Formula  Symmetry  System  experiment  Theory  Remark  Result
PbHfSiO5  C2/c, #15  +1.5% (100) biaxial strain  -  DFT (PBEsol)  -  cell volume per atom 13.8 Å^3/atom
Cs2PbSi  Cmcm, #63  -  -  DFT (PBEsol)  without LO-TO splitting  highest optical phonon frequency at Γ 238 cm-1
In2AlTeSe2  Cm, #8  -3% (001) biaxial strain  -  HSE06+D3  -  computed VBM–CBM gap 2.08 eV
LiBa4Bi3O12  Im-3m, #229  under uniaxial strain of -2% in the [111] direction  -  r2SCAN meta-GGA  -  cell volume per atom 15.2 Å^3/atom
Tl3Bi3Te5Se  Cm  -  -  PET-OMAD-S (machine-learned potential)  -  lowest optical phonon frequency at Γ (imaginary shown as negative) 26.24 cm-1
Hg3Zn3S2Se4  P3m1, #156  -  -  Stillinger-Weber (force field)  -  C44 21.99 GPa; Poisson's ratio from the Hill-averaged bulk and shear moduli 0.325; polycrystalline P-wave velocity 3.866 km/s; shear sound speed (polycrystalline) 1.967 km/s; Debye temperature from elastic constants 226.2 K
BaMgAu  P4/nmm, #129  -  -  DFT (PBEsol)  -  C33 20.70 GPa; C44 14.41 GPa; Poisson's ratio from the Hill-averaged bulk and shear moduli 0.314; polycrystalline P-wave velocity 2.388 km/s; shear sound speed (polycrystalline) 1.243 km/s; Debye temperature from elastic constants 135.2 K
Au2AgIn  I4/mmm  -  -  SevenNet-l3i5 (machine-learned potential)  -  formation enthalpy -0.14 eV/atom
ScHfGa4  F-43m  -  -  r2SCAN meta-GGA  -  cell volume per atom 16.8 Å^3/atom
Ge7C  Pmm2, #25  +1% (010) biaxial strain  -  PET-OMat-S (machine-learned potential)  -  cell volume per atom 20.8 Å^3/atom
Sr4TaNbO9  P3c1  -  -  DFT (PBEsol)  -  cell volume per atom 15.1 Å^3/atom
diiron boride  I4/mcm, #140  -1.2% (001) biaxial strain  unstrained Fe2B (tetragonal CuAl2-type, I4/mcm): ordered moment = 1.9 μB (for Fe)  r2SCAN+rVV10  -  DOS within ~0.2 eV of E_F 0.451 states/eV per atom; spin polarization P close to the Fermi level -44.19 %; max. atomic spin moment m_s 2.413 μB
Sc6CoNi  Pmmm, #47  -  -  DFT (PBEsol)  -  formation enthalpy -0.17 eV/atom
Sr2Cu2MgO2Se2  I4/mmm, #139  at 16 gigapascals  -  DFT (PBEsol)  -  computed minimum direct energy gap 1.875 eV
Sc2ZnGeO5  P3m1, #156  -  -  LDA (VWN)  -  computed VBM–CBM gap 1.80 eV
carbon disulfide  P42/mnm, #136  -  -  GLLB-SC  doubtful  orientationally averaged effective hole mass (harmonic average) 1.304 mₑ
Co3RuAg6Cu6  Pm, #6  +1% uniaxial deformation along [100], cell otherwise fixed  -  HISS  -  computed VBM–CBM gap 0.00 eV
TaMn2Ga  P4/mmm, #123  -  -  WC  -  magnetic moment per atom 0.53 μB per atom
C6F8O4  P-1, #2  under uniaxial strain of -3% in the [100] direction  -  B3PW91  -  computed VBM–CBM gap 4.66 eV
Ti2Co2Ag  P4/mbm, #127  -  -  DFT (PBEsol)  -  C33 305.1 GPa; C44 63.89 GPa; Poisson's ratio from the Hill-averaged bulk and shear moduli 0.314; polycrystalline P-wave velocity 5.842 km/s; shear sound speed (polycrystalline) 3.040 km/s; Debye temperature from elastic constants 425.5 K
Fe6C3N2  R-3m, #166  at 6 gigapascals  -  HSE06 hybrid DFT  -  cell volume per atom 8.6 Å^3/atom
cubic double perovskite barium zinc tungstate  -  -  volume = 13.37 Å³/atom (diffraction)  MACE-MPA-0 (machine-learned potential)  -  cell volume per atom 14.1 Å^3/atom
Ga3Al2N4P  R3m, #160  under uniaxial strain of +1.2% in the [0001] direction  -  DFT (PBEsol)  -  cell volume per atom 12.5 Å^3/atom
Cu2VAlO4  P-3m1  -  -  r2SCAN meta-GGA  -  cell volume per atom 10.4 Å^3/atom
Al5Ga2P6As  R3m, #160  at 1 gigapascals  -  PET-OMat-S (machine-learned potential)  -  cell volume per atom 21.0 Å^3/atom
C12H16Cl4N2O6Pt  P-1, #2  at 8 gigapascals  -  r2SCAN+SOC  doubtful  orientationally averaged effective hole mass (harmonic average) 2.642 mₑ
Ta2Se3  P21/m, #11  +3% (001) biaxial strain  -  OFR2  -  DOS within ~0.2 eV of E_F 0.425 states/eV per atom
C3H12GaN  R3m, #160  -  volume = 9.78 Å³/atom (150 K, diffraction)  HSE06+D3  -  cell volume per atom 9.3 Å^3/atom
Pb2Sc2O5  C2/m, #12  -  -  MACE-MPA-0 (machine-learned potential)  -  formation enthalpy -2.49 eV/atom
Cd2Al2O5  R3m  -  -  DFT (PBEsol)  -  orientationally averaged effective hole mass (harmonic average) 2.547 mₑ
Ga2SSe2  C2/m, #12  -  -  CAM-B3LYP  -  computed minimum direct energy gap 3.796 eV
Ta4Co7Ag  R-3m, #166  -  -  HSEsol  -  computed VBM–CBM gap 0.00 eV